Task: estimate the r²SCAN+rVV10 result for interstitial Cu in Cd2TiTe4 (space group I-4).
Answer: binding energy for single-Cu insertion -0.14 eV, change in cell volume induced by one extra copper atom 11.3 Å^3 and net spin moment change of the simulation cell after inserting one copper atom 0.94 Bohr magnetons

Task: estimate the r2SCAN meta-GGA result for the (010) surface plane of TaVBC (space group No. 63) (remark: on (010), O next to Ta, H to C and Ta).
Answer: dissociation barrier of adsorbed H2O (r2SCAN) 0.58 eV and energy of the H2O dissociation transition state with the r2SCAN functional -0.16 eV

Task: estimate the r2SCAN meta-GGA result for FeCoP (space group No. 216).
Answer: density ρ 6.39 g cm⁻³, energy relative to the most stable decomposition products 143 meV atom⁻¹, cohesive energy of the solid 4.55 eV per atom and DOS at EF 0.25 per eV per atom

Q: What does r²SCANh give for Mg31Ti8SnN32 (space group P1)?
A: The calculated band gap Eg is 1.87 eV.

Q: What does HSE06 hybrid DFT give for CuGePS (space group No. 29)?
A: The calculated Eg^dir is 1.57 eV and the calculated electronic band gap Eg with SOC included is 1.27 eV.

Task: estimate the r2SCAN meta-GGA result for AgZn6AlTe2S6 (space group Cm).
Answer: density ρ 4.60 g cm⁻³, energy relative to the most stable decomposition products 64 meV atom⁻¹ and cohesive energy of the solid 3.14 eV per atom

Q: What does the study of a defect (r²SCAN, against HSE06's band edges) give for C on N's site in Zn3Ga7Ge3N13 (space group P63)?
A: The E_form (mid-gap Fermi level, growth conditions favoring the defect) is 1.00 eV.

Task: estimate the HSE06 hybrid DFT result for pyrochlore lutetium pyrogermanate (space group No. 227).
Answer: calculated Eg^dir 5.39 eV

Task: estimate the r2SCAN meta-GGA result for the (113) surface plane of ordered TiGe0.5Si1.5 (space group No. 38).
Answer: molecular H2 adsorption energy (DFT, r2SCAN) -0.41 eV

Task: estimate the r²SCAN+D4 result for Li2ThN2 (space group No. 164).
Answer: compression modulus 122 GPa

Task: estimate the r2SCAN meta-GGA result for Mg3Ti2C (space group No. 194).
Answer: E_f -0.37 eV per atom

Task: estimate the r2SCAN meta-GGA result for the (106) surface plane of titanium disilicide (TiSi2) (space group No. 141).
Answer: E_vac − EF 4.53 eV
When TiSi2 (Fddd) is measured, the work function is 4.53 eV (photoemission in ultrahigh vacuum).